Compound & Symmetry & System & Functional & Remark & Result & lab value \\
\hline
Zn$_{2}$HfGeO$_{6}$ & R3, rhombohedral & - & DFT-PBEsol & - & static permittivity 23.7 & - \\
MgZnO$_{2}$ (magnesium zinc oxide) & P3m1, trigonal & neutral Mg vacancy defect (Vac$_\text{Mg}$) (site 3 of 3), 36 atoms/cell & DFT-PBE & - & mean outward shift of the defect site's first shell of neighbours 0.262 Å; largest shift of a host atom 0.264 Å & - \\
ScGaAl2O6 & R3 & - & B3LYP & - & calculated band gap 7.01 eV & - \\
Cu$_{3}$AgO$_{2}$ (copper silver oxide) & R$\bar{3}$m, rhombohedral & - & DFT-PBE & doubtful & lattice constant a 5.769 Å; lattice constant c 9.207 Å; mean distance from Ag to its 2 nearest neighbours 2.266 Å & - \\
ZnSiN2 & R3m & (11-20) surface, 9.2 Å film & DFT-PBEsol & - & electron affinity 4.27 eV & - \\
CrB-type ScSi & - & - & DFT-PBEsol & - & lattice constant a 3.950 Å; lattice constant b 9.824 Å; lattice constant c 3.638 Å; density 3.436 g/cm³; mean distance to the nearest neighbour 2.584 Å; shortest distance between two atoms 2.425 Å & a = 3.988, b = 9.882, c = 3.659 Å (powder, experimental cell quoted from ICSD 42946, on the paper's own axes), density = 3.363 g/cm³ (X-ray) \\
ScAlO3 & R32 & P substituting for O (next to 2 Al and 2 Sc), 1 in 24 & SevenNet-l3i5 (machine-learned potential) & - & substitution energy 8.09 eV & - \\
rock-salt MgS & Fm-3m & (001) surface, 15.5 Å film & DFT (LDA) & - & ionization energy 5.84 eV & - \\
RuNi$_{2}$Al$_{3}$ intermetallic & Cmmm, orthorhombic & - & DFT-r2SCAN & - & energy of formation -0.74 eV/atom & - \\
Ge$_{9}$Si & I$\bar{4}$m2, tetragonal & P on the Ge site (P$_\text{Ge}$) (site 2 of 5), 1 in every 27 substituted & optB88-vdW & doubtful: it includes the strain energy of another functional's geometry & substitution energy 0.59 eV & - \\
Hf$_{4}$CN & Cmmm, orthorhombic & - & DFT-PBEsol & - & bulk modulus 201 GPa & - \\
CrAlO$_{2}$Cl$_{2}$ & Pmm2, orthorhombic & - & DFT-r2SCAN & - & net moment 0.50 μB/atom & - \\
AgAu$_{2}$In intermetallic & F222, orthorhombic & - & PET-OMat-S (machine-learned potential) & - & volume 18.9 Å³/atom & - \\
Li$_{2}$Sn$_{5}$ intermetallic & P4/mbm, tetragonal & - & RPBE & doubtful & density of states within about 0.4 eV of the Fermi level 0.344 states/eV per atom & - \\
Pb$_{4}$SnSe$_{5}$ (lead tin selenide) & R$\bar{3}$m, rhombohedral & (11$\bar{2}$0) surface, thickness t = 8.7 Å & DFT-PBE & - & surface energy 0.24 J/m2 & - \\
RhPtO$_{4}$ (rhodium platinum oxide) & Cmmm, orthorhombic & - & DFT-PBEsol & - & lattice constant a 6.338 Å; lattice constant b 6.379 Å; lattice constant c 3.128 Å & - \\